DFT results

Formula	Space group	Case	measured	Method	Remark	Net moment [μB/atom]
CsRbNiCl5	Imm2	-	-	r²SCAN	-	0.12
tetragonal intermetallic U₂Ni₂In	#127	-	-	r2SCAN+SOC	-	0.72
monoclinic C₄H₁₆Cl₄FeN₂	#14	-	-	DFT-LDA	-	0.15
MnSiN2	R-3m	on the lattice of MnCN2	-	vdW-DF-C09	-	0.00
orthorhombic intermetallic TaCoIrNi	#47	-	-	HSE	-	0.27
tetragonal iron arsenide	#109	-	-	MS1	-	0.81
D019 Fe3Ga	P63/mmc	+3% biaxial strain in the (0001) plane, other dimensions held	-	GGA-PBEsol	-	1.65
bcc iron	-	+2% biaxial strain in the (110) plane	unstrained Fe (Im-3m): saturation moment per atom = 2.22 μB (from saturation magnetisation)	OFR2	-	2.21
inverse Heusler Fe₂CoGe	-	-1% uniaxial strain along [001]	unstrained Fe2CoGe (F-43m): saturation moment per atom = 1.25 μB (polycrystal, 5 K, SQUID magnetometry at 5 T)	r²SCAN	-	1.45
trigonal intermetallic CoAl₅	#164	-	-	WC	-	0.08
MnFeGa	Pnma	-	-	HSE	-	2.16
monoclinic intermetallic Ru₆Cu₂IrCo₆	#8	-0.8% uniaxial strain along [001]	-	HSE	not the ground state	1.43
hexagonal intermetallic Ni₇Pt₂	#189	-	-	GGA-PBEsol	-	0.59
tetragonal intermetallic MnCo₂Ni₉	#123	at 4 GPa	-	GGA-PBEsol	-	1.01
FeSi-type chromium monogermanide	-	-	-	rSCAN	-	0.98
Heusler FeCo₂Ge	#225	+2% biaxial strain in the (001) plane, other dimensions held	unstrained FeCo2Ge (Fm-3m): saturation moment per atom = 1.427 μB (polycrystal, 1.8 K, VSM)	r²SCAN	-	1.50